{"compound": "Al4SnSiO10", "space_group": "Amm2, #38", "method": "GGA-PBEsol", "heat of formation [eV/atom]": -2.7}
{"compound": "Ga2GeSiO7(010) surface", "space_group": "Cm, #8", "system": "12.2 Å thick layer", "method": "HSE06@PBE", "ionization energy [eV]": 8.6}
{"compound": "MgZnGe2O6", "space_group": "R3, #146", "system": "In atom occupying a Ge lattice site (In_Ge) (site 1 of 2), site fraction 1/8", "method": "DFT-LDA", "cell parameter a [angstrom]": 4.978, "c lattice constant [angstrom]": 13.65, "average bond length at the dopant site (6 nearest neighbors) [angstrom]": 2.099, "ΔV_atom/V_atom [%]": 2.109}
{"compound": "beta-Si3N4", "space_group": "P63/m", "system": "(0001) surface, 4.4 Å film", "method": "GGA-PBEsol", "calculated band gap Eg [eV]": 1.3, "expt.": "bulk Si3N4 (amorphous): band gap = 5.0 eV (approximate value)"}
{"compound": "MnFe(110) surface", "space_group": "P4/mmm, #123", "system": "6.9 Å thick layer", "method": "GGA-PBE", "remark": "doubtful", "vacuum work function [eV]": 4.7}
{"compound": "TlGaSeTe", "space_group": "P3m1, #156", "method": "PBE+D3(BJ)", "volume per atom [Å^3/atom]": 30}
{"compound": "tetragonal strontium titanium oxide(100) surface", "space_group": "I4/mcm, #140", "system": "5.5 Å thick layer", "method": "GGA-PBEsol", "E_surf [J/m²]": 1.0}
{"compound": "cubic magnesium silicide(111) surface", "system": "14.6 Å thick layer", "method": "GGA-PBEsol", "ionization energy [eV]": 3.3}
{"compound": "K2NaCl3(110) surface", "space_group": "I4/mmm, #139", "system": "12.4 Å thick layer", "method": "HSE06@PBE", "calculated lowest direct band-gap energy E_dir [eV]": 6.080}
{"compound": "γ-TaNO(001) surface", "system": "12.8 Å thick layer", "method": "GGA-PBEsol", "E_surf [J/m²]": 1.3}
{"compound": "CoCuAl2(100) surface", "space_group": "Pmn21, #31", "system": "8.3 Å thick layer", "method": "GGA-PBE", "remark": "doubtful: it includes the strain energy of another functional's geometry", "E_surf [J/m²]": 1.2}
{"compound": "wurtzite AlN", "space_group": "P63mc", "method": "PET-MAD-S 1.6+D3(BJ) (machine-learned potential)", "volume per atom [Å^3/atom]": 10, "expt.": "volume = 10.43 Å³/atom (diffraction)"}